Calculated properties

According to r2SCAN+D3(BJ), Mg3H4O5 [P-3m1] (+2% uniaxial strain along [1-100]) has a mean transverse normal strain of -0.382 %.

At the PBE+D3(BJ) level, NaIn [Fd-3m] shows a lowest ω_opt(Γ) (< 0 if imaginary) of 107.0 cm-1.

At the PBEsol level, GaAlN2 [Cm] (Cm order with 56% unlike pairs) shows a volume of 11 Å^3/atom.

According to PET-OMAD-S (machine-learned potential), HgCd4S4Se [I-4m2] has a bulk elastic modulus of 58 GPa.

According to r2SCAN, Ti2SiGeO8 [Immm] has a hole effective mass mh* harmonically averaged over directions of 1.681 m₀.

According to MACE-MPA-0 (machine-learned potential), Ge3Si3N8 [Pm] has a volume of 12 Å^3/atom.

At the HSE06 level, Na3V6N11 [P4bm] (at 4 GPa) shows a calculated bandgap of 1.6 eV.

According to optB88-vdW, CoTi2 [Fm-3m] has a lowest ω_opt(Γ) (< 0 if imaginary) of 228.6 cm-1.

When unstrained LiH (Fm-3m) is measured, the volume is 8.45 Å³/atom (diffraction). According to MACE-MPA-0 (machine-learned potential), LiH [Fm-3m] (-2% biaxial strain in the (001) plane) has a volume of 8 Å^3/atom.

At the PET-OMAD-S (machine-learned potential) level, CdMg4S5 [R3m] shows a lowest ω_opt(Γ) (< 0 if imaginary) of 38.39 cm-1.

According to PBEsol, Li2AgPb [F-43m] (remark: without LO-TO splitting) has an ω_max(Γ) of 318 cm-1.

At the WC level, InB3Sb4 [P-43m] shows a calculated bandgap of 0.0 eV.

According to r2SCAN, silver aluminium oxide (AgAlO2) [P3m1] has a ρ_calc of 5.571 g cm⁻³, a ⟨dNN⟩ of 1.869 Å, a lattice parameter a of 3.041 Å, a lattice constant c of 6.209 Å and a mean Ag-site bond distance (CN = 4) of 2.331 Å.

At the r2SCAN level, platinum dialuminide (PtAl2) [I4/mmm] shows a bulk elastic modulus of 160 GPa.

According to PET-OMAD-S (machine-learned potential), PbBe2Ge2 [P4/nmm] (+3% uniaxial strain along [100]) has an E_strain of 2.691 meV atom⁻¹ and a uniaxial stress (tension positive) of 1.655 GPa.

At the PBE+SOC level, SrCa3Si8 [C222] (-3.6% uniaxial strain along [010], other dimensions held) shows a D(E) averaged from about 0.4 eV below to about 0.4 eV above EF of 0.285 states/eV per atom.